DFT results

1. rhombohedral Hf3Nb2C5 (R-3m): GGA-PBEsol density of states within about 0.4 eV of the Fermi level 0.277 states/eV per atom, shear modulus (Hill average) 205.9 GPa, Young's modulus (Hill average) 495.6 GPa, elastic constant C11 544.0 GPa, elastic constant C12 133.0 GPa, elastic constant C13 158.2 GPa
2. LaSbO4 (Pbcn), (001) surface, 7.7 Å film: PBE+D3 electron affinity 4.32 eV
3. thortveitite-type Mg2As2O7 (C2/m): r²SCAN volume 11.8 Å³/atom [experiment: volume = 11.77 Å³/atom (diffraction)]
4. galena (PbS), (001) slab, 9.0 Å slab: GGA-PBEsol ionization potential 4.42 eV [experiment: PbS (Fm-3m): ionisation energy = 5 eV (photoemission threshold)]
5. Hf3TiO8 (Immm): MACE-MPA-0 (machine-learned potential) energy of mixing from TiO2 and HfO2 in the P42/mnm structure 21.47 meV/atom
6. ZnCd2Hg3S3Te3 (Cm), (010) surface, 19.5 Å film: r²SCAN calculated smallest direct gap 0.450 eV
7. (10-10)-oriented rhombohedral Zr2CN surface (R-3m), 4.7 Å slab: GGA-PBE work function 3.63 eV
8. rhombohedral ordered RuGe0.75Si0.25 (R3), neutral Ru_Si defect, 32 atoms per supercell, pure elements as reference: SevenNet-l3i5 (machine-learned potential) formation energy 1.86 eV